At the WC level, Pb5C3Ge2 (space group P3m1) shows a formation enthalpy of 1.12 eV/atom. At the SCAN level, Sn3Ge3Si2 (space group P3m1) (remark: doubtful: it includes the strain energy of another functional's geometry) shows a formation enthalpy of 0.12 eV/atom. According to rev-vdW-DF2, SnF4 (space group I4/mmm) (-0.8% biaxial strain in the (001) plane) (remark: doubtful) has a harmonic mean of the directional hole effective masses of 3.102 m₀. At the CHGNet 0.3.0 (machine-learned potential) level, ordered InTe0.5S0.5 (space group Ama2) shows a mean atomic volume of 33.6 Å^3/atom. At the DFT-PBE level, SnTiPb2O6 (space group P4/mmm) shows a formation enthalpy of -1.82 eV/atom. According to DFT-PBEsol, zincblende BAs (-0.5% biaxial strain in the (001) plane) has a calculated band-gap energy of 1.05 eV. In the lab, unstrained BAs (cubic (zinc blende), F-43m) shows a band gap of 1.82 eV (single crystal, 300 K, UV-visible absorption). According to DFT-PBE, Nb3MoO8 (space group C222) (-0.75% uniaxial strain along [001]) has a DOS within ~0.4 eV of EF of 0.172 states/eV per atom. According to PBE+D3(BJ), SnVSe4 (space group P3m1) (on the lattice of VSnS4) has a DOS within ~0.2 eV of EF of 0.359 states/eV per atom, an electron spin polarization in an energy window around EF of 36.15 % and a maximum site-projected spin moment of 1.070 Bohr magnetons.